At the r2SCAN level, monoclinic FeCo$_4$ (space group #12) (remark: metallic, and in good metals electrons carry most of the heat) shows a K/G of 1.87, a longitudinal sound velocity v$_L$ of 6.32 km s⁻¹, a transverse wave speed c$_T$ of 3.53 km s⁻¹, an average speed of sound of 3.93 km s⁻¹, a T$_{Debye}$ of 524 K and a κ$_L$,min of 1.5 W/mK.
At the r2SCAN level, chalcopyrite CuInSe2 (space group I-42d) shows a K/G of 2.62, a longitudinal sound velocity v$_L$ of 4.04 km s⁻¹, a transverse wave speed c$_T$ of 2.03 km s⁻¹, an average speed of sound of 2.28 km s⁻¹, a T$_{Debye}$ of 233 K and a κ$_L$,min of 0.53 W/mK. When it is measured, the longitudinal speed of sound is 3.77 km/s (diamond-like, literature experiment), the transverse speed of sound is 1.982 km/s (polycrystal, 295 K, ultrasonic pulse-echo), the mean speed of sound is 2.338 km/s and the Debye temperature is 218 K (chalcopyrite).
According to r2SCAN, tetragonal Zr$_3$TaFe$_4$ (space group #123) (remark: metallic, and in good metals electrons carry most of the heat) has a K/G of 2.48, a longitudinal sound velocity v$_L$ of 5.10 km s⁻¹, a transverse wave speed c$_T$ of 2.61 km s⁻¹, an average speed of sound of 2.93 km s⁻¹, a T$_{Debye}$ of 348 K and a κ$_L$,min of 0.92 W/mK.
At the r²SCAN+rVV10 level, triclinic CsBi$_2$Br$_7$ (space group #2) shows a K/G of 2.22, a longitudinal sound velocity v$_L$ of 2.21 km s⁻¹, a transverse wave speed c$_T$ of 1.17 km s⁻¹, an average speed of sound of 1.31 km s⁻¹, a T$_{Debye}$ of 118 K and a κ$_L$,min of 0.23 W/mK.
According to r2SCAN, tetragonal Co$_4$NiPt$_5$ (space group #123) (remark: metallic, and in good metals electrons carry most of the heat) has a K/G of 2.33, a longitudinal sound velocity v$_L$ of 4.75 km s⁻¹, a transverse wave speed c$_T$ of 2.48 km s⁻¹, an average speed of sound of 2.77 km s⁻¹, a T$_{Debye}$ of 349 K and a κ$_L$,min of 0.96 W/mK.
At the r2SCAN level, cubic Cr$_6$GaGe (space group #200) (remark: metallic, and in good metals electrons carry most of the heat) shows a K/G of 0.87, a longitudinal sound velocity v$_L$ of 5.43 km s⁻¹, a transverse wave speed c$_T$ of 3.66 km s⁻¹, an average speed of sound of 4.00 km s⁻¹, a T$_{Debye}$ of 505 K and a κ$_L$,min of 1.3 W/mK.
At the r2SCAN level, cubic Li$_2$AgSn (space group #225) (remark: metallic, and in good metals electrons carry most of the heat) shows a K/G of 2.43, a longitudinal sound velocity v$_L$ of 3.48 km s⁻¹, a transverse wave speed c$_T$ of 1.79 km s⁻¹, an average speed of sound of 2.01 km s⁻¹, a T$_{Debye}$ of 232 K and a κ$_L$,min of 0.59 W/mK.
At the r2SCAN level, orthorhombic Ba$_7$Al$_4$Si$_9$ (space group #42) (remark: metallic, and in good metals electrons carry most of the heat) shows a K/G of 1.38, a longitudinal sound velocity v$_L$ of 4.83 km s⁻¹, a transverse wave speed c$_T$ of 2.93 km s⁻¹, an average speed of sound of 3.24 km s⁻¹, a T$_{Debye}$ of 317 K and a κ$_L$,min of 0.64 W/mK.
At the r²SCAN+U+rVV10 level, cubic K$_4$MnCl$_6$ (space group #229) shows a K/G of 1.50, a longitudinal sound velocity v$_L$ of 3.75 km s⁻¹, a transverse wave speed c$_T$ of 2.23 km s⁻¹, an average speed of sound of 2.46 km s⁻¹, a T$_{Debye}$ of 234 K and a κ$_L$,min of 0.46 W/mK.
At the r²SCAN+rVV10 level, Ba2SiS4 (space group Ama2) shows a K/G of 2.21, a longitudinal sound velocity v$_L$ of 4.03 km s⁻¹, a transverse wave speed c$_T$ of 2.14 km s⁻¹, an average speed of sound of 2.39 km s⁻¹, a T$_{Debye}$ of 235 K and a κ$_L$,min of 0.50 W/mK.
At the r2SCAN level, tetragonal AgBiOSe (space group #129) shows a K/G of 2.43, a longitudinal sound velocity v$_L$ of 3.73 km s⁻¹, a transverse wave speed c$_T$ of 1.92 km s⁻¹, an average speed of sound of 2.15 km s⁻¹, a T$_{Debye}$ of 240 K and a κ$_L$,min of 0.59 W/mK.
According to r2SCAN, cubic Mg$_3$NF$_3$ (space group #221) has a K/G of 1.29, a longitudinal sound velocity v$_L$ of 8.69 km s⁻¹, a transverse wave speed c$_T$ of 5.36 km s⁻¹, an average speed of sound of 5.92 km s⁻¹, a T$_{Debye}$ of 801 K and a κ$_L$,min of 2.2 W/mK.
According to r²SCAN+rVV10, C12H12CdCl2N2 (space group C2/c) has a K/G of 2.63, a longitudinal sound velocity v$_L$ of 3.41 km s⁻¹, a transverse wave speed c$_T$ of 1.71 km s⁻¹, an average speed of sound of 1.92 km s⁻¹, a T$_{Debye}$ of 260 K and a κ$_L$,min of 0.79 W/mK.
According to r2SCAN, rhombohedral KTmS$_2$ (space group #166) has a K/G of 1.52, a longitudinal sound velocity v$_L$ of 4.56 km s⁻¹, a transverse wave speed c$_T$ of 2.70 km s⁻¹, an average speed of sound of 2.99 km s⁻¹, a T$_{Debye}$ of 304 K and a κ$_L$,min of 0.65 W/mK.
According to r2SCAN, triclinic V$_2$Pd$_{13}$ (space group #2) (remark: metallic, and in good metals electrons carry most of the heat) has a K/G of 2.81, a longitudinal sound velocity v$_L$ of 4.90 km s⁻¹, a transverse wave speed c$_T$ of 2.41 km s⁻¹, an average speed of sound of 2.70 km s⁻¹, a T$_{Debye}$ of 329 K and a κ$_L$,min of 0.90 W/mK.
According to r2SCAN, hexagonal LaC$_8$ (space group #191) (remark: metallic, and in good metals electrons carry most of the heat) has a K/G of 1.73, a longitudinal sound velocity v$_L$ of 9.19 km s⁻¹, a transverse wave speed c$_T$ of 5.25 km s⁻¹, an average speed of sound of 5.83 km s⁻¹, a T$_{Debye}$ of 774 K and a κ$_L$,min of 2.2 W/mK.